Compound, Symmetry, System, Method, Remark, Result, experimental value
MnTiO3-II, -, under 5 GPa pressure, LDA+U, -, magnetic moment per atom 0.0 μ_B/atom, -
UAg2O4, I4/mmm, -, rVV10+U, -, directionally averaged hole effective mass (harmonic mean) 1.436 m_e; polycrystalline shear modulus in the Voigt-Reuss-Hill approximation 14.47 GPa; modulus of elasticity (Hill average) 41.40 GPa; elastic stiffness constant C11 155.8 GPa; elastic stiffness constant C12 68.66 GPa, -
GaScYLaC, Pmmm, (001) in-plane biaxial strain of +1.6%, PET-OMat-S (machine-learned potential), -, cell volume per atom 24 Å³/atom, -
Cu5PO4Te, P4/nmm, -, GGA-PBEsol, -, cell volume per atom 13 Å³/atom, -
ErMg3Te4, Cmmm, -, GGA-PBEsol, -, volumetric mass density 5.734 g/cm^3; avg. NN distance rNN 2.969 angstrom; cell parameter a 8.496 angstrom; unit-cell parameter b 12.04 angstrom; lattice constant c 4.250 angstrom; average of the 6 shortest interatomic distances from the Er site 3.077 angstrom, -
ZnBe3Te3S, Ima2, -, HSE12, doubtful: it includes the strain energy of another functional's geometry, energy relative to the ordered R3m structure 4.031 meV per atom, -
rhombohedral AlLaO3, -, (10-10) in-plane biaxial strain of -1%, GGA-PBEsol, -, cell volume per atom 11 Å³/atom, unstrained AlLaO3 (R-3c): volume 10.85 Å³/atom (diffraction)
Ti2FeSi2, Immm, -, PET-OMat-S (machine-learned potential), -, bulk modulus K 162 GPa, -
Ag2GeS2Te, Cmc21, -, HSE, -, cell volume per atom 25 Å³/atom, -
HfTi3O, Pm-3m, -, r²SCAN, -, cell volume per atom 15 Å³/atom, -
PtCu3Ag3, Cmcm, (100) in-plane biaxial strain of +1%, r²SCAN, -, "density of states N(E) averaged over approximately EF ± 0.4 eV 0.290 states/eV per atom; strain energy 1.614 meV per atom; average in-plane normal stress (+ tensile, − compressive) 1.689 GPa", -
AuRbF6, R-3, -, MGGAC, -, directionally averaged hole effective mass (harmonic mean) 4.715 m_e, -
rosiaite (PbSb2O6), -, -, rSCAN, -, directionally averaged hole effective mass (harmonic mean) 0.673 m_e, -
ordered Ir2Si0.5Ge0.5, Pmn21, strained +3.6% in shear between [100] and [001], HISS, -, calculated E_gap 0.0 eV, -
YbRbBr3, Pm-3m, -, GGA-PBEsol, -, electron effective mass m* 0.33 m_e, -
MnCoY2CSi2, Cm, uniaxially strained by -1% along [001], r²SCAN, -, density of states N(E) averaged over approximately EF ± 0.2 eV 0.417 states/eV per atom; strain energy 0.868 meV per atom; uniaxial normal stress (compression negative) -1.985 GPa, -